First-principles data

Within LDA, Rb2KAt3 [P-3m1, No. 164] is found to have a formation energy per atom of -1.53 eV/atom.
Al4SbBi3 [P-43m, No. 215] was studied in PET-OMAD-S (machine-learned potential), where its minimum optical phonon frequency ω_min at the Γ point (imaginary modes negative) equals 44.37 cm-1.
Within PET-OMAD-S (machine-learned potential), CsKPdGe2 [P-6m2, No. 187] (+2% equibiaxial strain in (10-10), other strain components zero) (remark: without LO-TO splitting) is found to have a highest-frequency Γ mode without LO–TO splitting of 342 cm-1.
In2Ga5As6Sb [R3m, No. 160] was studied in HSE06, where its calculated VBM–CBM gap equals 0.27 eV.
In3BAsSb3 [Pm, No. 6] was studied in r²SCAN, where its cell volume per atom equals 29.0 A^3/atom.
Within HSE06, La2Mn2O3S2 [I4/mmm, No. 139] is found to have a minimum optical phonon frequency ω_min at the Γ point (imaginary modes negative) of 36.51 cm-1.
Within vdW-DF3-opt2, BaNiF6 [R-3m, No. 166] (uniaxially strained by +2% along [1-100]) is found to have a strain energy of 1.129 meV per atom and an axial stress under uniaxial loading (tensile positive) of 1.250 GPa.
In2GaTe2Se [P-3m1] (+3% biaxial strain in the (11-20) plane) was studied in SevenNet-0 (machine-learned potential), where its strain energy equals 4.804 meV per atom and its average in-plane normal stress (+ tensile, − compressive) equals 0.830 GPa.
Al4SbPBi2 [I-4] was studied in r2SCAN+SOC (remark: doubtful: it includes the strain energy of another functional's geometry), where its formation energy per atom equals -0.19 eV/atom.
Within r2SCAN+D3(BJ), Ba2PbS3 [P-3m1, No. 164] is found to have a calculated direct band gap of 2.430 eV.
BiSb3Se2Te4 [Pm, No. 6] was studied in HSE06+D3(BJ), where its formation energy per atom equals -0.23 eV/atom.
Within PBEsol, RbCd4P2Bi [R-3m] (remark: without LO-TO splitting) is found to have a highest-frequency Γ mode without LO–TO splitting of 261 cm-1.
Within PBEsol+U, AlAsO4 [F-43m] is found to have a bulk modulus of 107 GPa. In experiments on AlAsO4 (low-quartz type, P3121), the bulk modulus is 36 GPa (single crystal, single-crystal X-ray diffraction in diamond-anvil cell).
Within LDA, Mg2CdZnTe2Se2 [Pmm2, No. 25] is found to have an alloy formation enthalpy from the Pmm2 parent compounds Mg2CdZnTe4 and Mg2CdZnSe4 of 18.08 meV per atom.
Within BLYP, Na2LiI3Br6 [C2/m, No. 12] is found to have a formation energy per atom of -0.90 eV/atom.
InGa2Ge [Pmmm, No. 47] was studied in SevenNet-l3i5 (machine-learned potential), where its cell volume per atom equals 21.9 A^3/atom.
Within PET-OMAD-S (machine-learned potential), GaBAsSb [Pmm2, No. 25] is found to have a cell volume per atom of 20.1 A^3/atom.
Within r²SCAN, Zn2GeSiSb3As [P1] is found to have a theoretical density of 5.286 g/cm^3, an average nearest-neighbor distance of 2.497 Å, a lattice parameter a of 5.969 Å, a cell parameter along the b axis of 5.993 Å, a c of 7.232 Å and an average bond length from As to its 4 closest atoms of 2.452 Å.
Within HSE06, Ba2CoZnO2Se2 [P3m1, No. 156] (at the lattice parameters of Sr2CoZnO2Se2) is found to have a minimum optical phonon frequency ω_min at the Γ point (imaginary modes negative) of 61.72 cm-1.
Within PBEsol, BaCaN4 [C2, No. 5] is found to have a minimum optical phonon frequency ω_min at the Γ point (imaginary modes negative) of 124.2 cm-1.
Within PBEsol+DMFT, RuCuAl4 [P3m1] is found to have a maximum dynamically screened moment of a d shell in the paramagnetic state of 0.220 μ_B, a largest instantaneous d-electron local moment of 1.507 μ_B and a quasiparticle mass enhancement of 1.175.
Within PBEsol, L12 TaRh3 [Pm-3m] (+2.25% shear strain between [110] and [001]) is found to have a minimum optical phonon frequency ω_min at the Γ point (imaginary modes negative) of 121.9 cm-1.
Within HISS, Ag3AsSe4 [P-43m] (-1.6% biaxial strain in the (111) plane) is found to have a cell volume per atom of 26.0 A^3/atom.
Within HSE06, Cd3HgS3Te [P3m1, No. 156] is found to have a calculated VBM–CBM gap of 0.25 eV.
Within SG4, LuTaN2O [Ima2, No. 46] is found to have a CBM effective mass of 0.45 m_0.
Within optB88-vdW, V3Te [Pm-3m, No. 221] (remark: doubtful: it includes the strain energy of another functional's geometry) is found to have a formation energy per atom of 0.20 eV/atom.
Within HSE06, Mg2CdZnS4 [R3m, No. 160] is found to have a cell volume per atom of 17.9 A^3/atom.
VTe2 [P-3m1, No. 164] was studied in BEEF-vdW, where its cell volume per atom equals 27.4 A^3/atom. In the lab, VTe2 (C2/m) shows a volume of 24.47 Å³/atom (diffraction).
Within BLYP, Sc3Al2N5 [R-3m] (remark: doubtful: it includes the strain energy of another functional's geometry) is found to have a formation energy per atom of -1.82 eV/atom.
Within r2SCANh, K2ClBr [P4/mmm] is found to have a calculated direct band gap of 6.020 eV.
Within PBEsol, SiGe [Fmmm, No. 69] (remark: without LO-TO splitting) is found to have a highest-frequency Γ mode without LO–TO splitting of 482 cm-1. When Si0.5Ge0.5 (diamond-type random alloy, Fd-3m) is measured, the highest zone-centre phonon is 490 cm⁻¹ (film, 300 K, Raman scattering).
Zn2Ga2Sn2Sb5As [C2, No. 5] was studied in r²SCAN, where its DOS within ~0.4 eV of EF equals 0.081 states/eV per atom.